orthorhombic NbWO4 (niobium tungsten oxide) (Cmmm) by PET-MAD-S 1.6 (machine-learned potential) -> B0 254 GPa
monoclinic SnGeSb2Te5 (010) surface (Cm), 6.2 Å film by DFT (LDA) (remark: doubtful: it includes the strain energy of another functional's geometry) -> surface energy 0.25 J/m²
W2B (I4/mcm), (101) surface, 3.6 Å film by DFT-PBE -> surface energy 3.24 J/m²
orthorhombic CuSrO2 (001) surface, 7.8 Å film by PBE+D3(BJ) -> CBM depth below vacuum 3.32 eV
monoclinic ordered Sc0.6Al0.2In0.2N (P2/m) by DFT-PBEsol -> In–neighbour distance averaged over the 6 closest atoms 2.258 Å, Al–neighbour distance averaged over the 6 closest atoms 2.155 Å
tetragonal ordered Sn0.25Si0.75 (I-42d) by DFT-PBEsol (remark: doubtful: the cell and its end members may not have kept one structure) -> alloy formation energy referenced to the I41/amd phases of tin and silicon 116.5 meV per atom
rhombohedral gallium(II) telluride (R3m), free-standing 2D crystal, 4 layers by PBE+D3(BJ) -> energy of cleavage 0.32 J/m²
tetragonal Ba-122 (101) surface (I4/mmm), 7.6 Å film by DFT (r2SCAN) (remark: doubtful: it includes the strain energy of another functional's geometry) -> surface energy 1.22 J/m²
rhombohedral ordered Ga0.5Al0.5As0.5Sb0.5 (11-20) surface (R3m), 10.5 Å film by SevenNet-0 (machine-learned potential) -> surface energy 0.44 J/m²
orthorhombic Si2GeO6 (C222) by DFT-PBEsol -> average electron effective mass 0.54 m₀
rhombohedral ScAl3O6 (scandium aluminum oxide) (R3) by DFT-PBEsol -> ΔHf -3.23 eV atom⁻¹
RhCuAl4 (I422), (100) surface, 9.0 Å film by DFT-PBE -> DOS near EF (about ±0.2 eV) 0.397 states/eV per atom
rhombohedral InBP2 (R3m) by DFT-PBE -> DOS near EF (about ±0.2 eV) 0.079 states/eV per atom
LiGe2N3 (Cmc21), (110) surface, 9.6 Å film by DFT (r2SCAN) -> calculated minimum direct band gap 2.958 eV [experimental value: bulk LiGe2N3 (Cmc21): band gap 4.16 eV]
SnPtS4 (P2/m), sheet, 2 layers by PBE+D3(BJ) -> ionisation energy 6.08 eV
monoclinic HfGe2SiO8 (P2/m) by DFT (r2SCAN) -> calculated energy gap 2.55 eV
In2AlP3 (Cc), (010) surface, 12.2 Å film by PET-OMAD-S (machine-learned potential) -> surface energy 0.83 J/m²
tetragonal dihafnium silicide (I4/mcm) by DFT (LDA) -> DOS near EF (about ±0.4 eV) 0.450 states/eV per atom
ε-Ag3Sn (Pmmn) by DFT-PBE -> DOS near EF (about ±0.4 eV) 0.271 states/eV per atom
IrSi (P213), (001) surface, 9.5 Å film by PET-MAD-S 1.6 (machine-learned potential) -> surface energy 1.36 J/m²
L11 CuPt (10-10) surface, 4.7 Å film by DFT-PBE -> DOS near EF (about ±0.2 eV) 0.910 states/eV per atom
rhombohedral PtCdAl4 intermetallic (R-3m), (11-20) surface plane, 6.4 Å film by DFT-PBEsol -> calculated energy gap 0.00 eV
NaLaCd4P4 (P2/m) by SevenNet-0 (machine-learned potential) -> arithmetic mean of the Voigt and Reuss shear moduli 22.61 GPa, Hill-averaged Young's modulus 59.56 GPa
monoclinic HfSiN2O (P21), Bi_Si, 1 in 6 by DFT (r2SCAN) -> length of lattice vector a 5.904 Å, length of lattice vector b 5.305 Å, c lattice constant 5.933 Å, ⟨d⟩ from the doped site to its 4 NNs 2.177 Å, relative variation of the volume per atom 4.658 %
monoclinic ordered Sn0.5Ge0.5S0.5Te0.5 (010) surface (Cm), 6.3 Å film by WC (remark: doubtful: it includes the strain energy of another functional's geometry) -> surface energy 0.42 J/m²
chalcopyrite magnesium silicon diphosphide (110) surface (I-42d), 4.1 Å film by HSE06@PBE -> calculated minimum direct band gap 2.322 eV [experimental value: bulk MgSiP2 (chalcopyrite, I-42d): band gap 2.34 eV (UV-vis-NIR transmittance)]
alpha-NaFeO2-type HfSrN2 (11-20) surface (R-3m), 8.2 Å film by PW91 -> CBM depth below vacuum 1.57 eV
trigonal TiNb2Mo2N5 (titanium niobium molybdenum nitride) (P3m1), V_Nb^{0} (site 1 of 2), 40-atom cell, from the pure elements by DFT-PBE -> defect formation energy 2.62 eV
hexagonal MgBC (P-6m2) by DFT-PBEsol -> DOS near EF (about ±0.4 eV) 0.172 states/eV per atom
rhombohedral ordered Cd0.2Zn0.8S0.6Te0.4 (R3m) by DFT-PBE -> elastic stiffness constant C13 31.28 GPa, elastic stiffness constant C33 103.1 GPa, elastic stiffness constant C44 19.20 GPa, Poisson's ratio (Voigt–Reuss–Hill average) 0.308, polycrystalline longitudinal sound velocity 4.155 km s⁻¹, aggregate shear-wave velocity VS 2.187 km s⁻¹
orthorhombic ordered In0.25Ga0.75Sb0.75As0.25 (Amm2) by PET-OMat-S (machine-learned potential) -> polycrystalline longitudinal sound velocity 3.867 km s⁻¹, aggregate shear-wave velocity VS 2.220 km s⁻¹, ΘD (elastic) 236.5 K
rock-salt TiN (Fm-3m), (110) surface, 7.4 Å film by DFT-PBEsol -> surface energy 3.06 J/m²